First-principles data

ordered Ge0.5SiSn0.5C (P3m1, No. 156) | DFT-PBEsol | density of states within about 0.4 eV of the Fermi level 0.135 states/eV per atom
A-type lanthanum(III) oxide, -0.75% uniaxial strain parallel to [1-100] | MACE-MPA-0 (machine-learned potential) | volume 17 Å³ per atom [measured: unstrained La2O3 (Ia-3): volume 18.62 Å³/atom (diffraction)]
Ga2NP (P-6m2, No. 187) | RPBE (remark: doubtful) | density of states within about 0.2 eV of the Fermi level 0.070 states/eV per atom
L11 NiCu | DFT-PBEsol | mean Fermi velocity 3.515 10⁵ m/s | largest spin moment on one atom 0.095 μB